First-principles data

YZrGa3 (Cmcm) by r2SCAN → shear modulus 40 GPa, Young's modulus 104 GPa
4H-barium rhodate by r2SCAN → shear modulus 54 GPa, Young's modulus 140 GPa
LiNaO (P4/nmm) by r2SCAN → shear modulus 48 GPa, Young's modulus 117 GPa
Ga2Mg3S6 (R-3m) by r2SCAN → shear modulus 23 GPa, Young's modulus 57 GPa
Na15Ge4 (I-43d) by r2SCAN → shear modulus 9 GPa, Young's modulus 22 GPa
GaRh3La2 (R-3m) by r2SCAN → shear modulus 41 GPa, Young's modulus 111 GPa
Zr5As2Te4 (C2/m) by r2SCAN+D4 → shear modulus 42 GPa, Young's modulus 107 GPa
scheelite-type strontium tungstate by r2SCAN+rVV10 → shear modulus 37 GPa, Young's modulus 96 GPa
beta-Mn-type Al2Mo3C by LDA → shear modulus 93 GPa, Young's modulus 248 GPa
TiZr2C2 (C2/m) by r2SCAN → shear modulus 120 GPa, Young's modulus 293 GPa
TaCu2RbTe4 (Ama2) by r2SCAN → shear modulus 9 GPa, Young's modulus 24 GPa
layered perovskite MoSr2O4 (I4/mmm) by r2SCAN+rVV10 → shear modulus 77 GPa, Young's modulus 198 GPa
As2Te2S (R-3m) by r2SCAN → shear modulus 17 GPa, Young's modulus 42 GPa
TaBa2N3 (C2/c) by r2SCAN+rVV10 → shear modulus 32 GPa, Young's modulus 84 GPa
ilmenite-type TiSnO3 (R-3) by r2SCAN → shear modulus 24 GPa, Young's modulus 57 GPa
ZnPt3SrB (P6/mmm) by r2SCAN → shear modulus 67 GPa, Young's modulus 176 GPa
Ho2SiI2 (R-3m) by r2SCAN+rVV10 → shear modulus 18 GPa, Young's modulus 44 GPa
VAg3S4 (P-43m) by r2SCAN+rVV10 → shear modulus 9 GPa, Young's modulus 24 GPa
SnRh6Mo (P4/mmm) by r2SCAN → shear modulus 130 GPa, Young's modulus 333 GPa
Al2Ru (I4/mmm) by r2SCAN → shear modulus 138 GPa, Young's modulus 332 GPa
W2CuLi2O8 (P-1) by r2SCAN+U → shear modulus 54 GPa, Young's modulus 135 GPa
K2ReF8 (potassium octafluororhenate(VI)) (Pnma) by r2SCAN+rVV10 → shear modulus 16 GPa, Young's modulus 41 GPa
NiTb3Si2 (Pnma) by r2SCAN → shear modulus 49 GPa, Young's modulus 123 GPa
Cu6SnGe (Pmm2) by r2SCAN → shear modulus 47 GPa, Young's modulus 126 GPa
CdIn4P4S (R3m) by r2SCAN → shear modulus 30 GPa, Young's modulus 79 GPa
Gd4SiI5 (C2/m) by r2SCAN → shear modulus 17 GPa, Young's modulus 41 GPa
Sn4Ni3La3 (I-43d) by r2SCAN → shear modulus 18 GPa, Young's modulus 51 GPa
RuCa2Si2 (C2/m) by r2SCAN → shear modulus 45 GPa, Young's modulus 110 GPa
MoHf7O16 (P1) by r2SCAN → shear modulus 118 GPa, Young's modulus 303 GPa
Ti2NbPd (Fm-3m) by r2SCAN → shear modulus 54 GPa, Young's modulus 145 GPa
α-ferric oxide (R-3c) by r2SCAN → shear modulus 87 GPa, Young's modulus 230 GPa; vs experiment: shear modulus 91.04 GPa (α-Al2O3 type (trigonal), polycrystal, 298 K, resonance), Young's modulus 228 GPa (298 K)
Nb4N5 (I4/m) by r2SCAN → shear modulus 171 GPa, Young's modulus 429 GPa